## Ge2 Te5 Y2 [P-3m1, No. 164], +0.75% equibiaxial strain in (0001)
rVV10 results
remark: without LO-TO splitting
top optical phonon: 178 cm⁻¹

## ordered Hf0.25Zr0.5Ti0.25Si2 [Amm2, No. 38]
MACE-MPA-0 (machine-learned potential) results
remark: without LO-TO splitting
top optical phonon: 418 cm⁻¹

## Se5 Te1 [C2, No. 5]
PET-OMAD-S+D3(BJ) (machine-learned potential) results
remark: doubtful: it relaxed to a cell whose proportions differ from the given one's by over 8%; without LO-TO splitting
top optical phonon: 209 cm⁻¹

## rock-salt CrN [Fm-3m]
optB86b-vdW results
remark: not the ground state; without LO-TO splitting
top optical phonon: 290 cm⁻¹
observed: CrN (Fm-3m): highest zone-centre phonon 403 cm⁻¹ (film, 300 K, far-infrared ellipsometry)

## SnSi3O8 [R3m]
rigid-ion Morse (force field) results
remark: without LO-TO splitting
top optical phonon: 1134 cm⁻¹

## zinc blende indium mononitride, (001)-plane biaxial strain: -4.5%, cell clamped out of plane
PET-OMAD-S+D3(BJ) (machine-learned potential) results
remark: without LO-TO splitting
top optical phonon: 564 cm⁻¹
observed: InN (F-43m): highest zone-centre phonon 457 cm⁻¹ (film, Raman scattering)

## wurtzite lithium chloride, +4.5% shear, axes [0001] and [11-20]
DFT-LDA results
remark: without LO-TO splitting
top optical phonon: 378 cm⁻¹
observed: LiCl (Fm-3m): highest zone-centre phonon 201 cm⁻¹ (film, far-infrared transmission)

## CuPt-ordered InP0.5As0.5, uniaxial strain ∥ [0001]: +1%
GFN1-xTB (tight binding) results
remark: without LO-TO splitting
top optical phonon: 325 cm⁻¹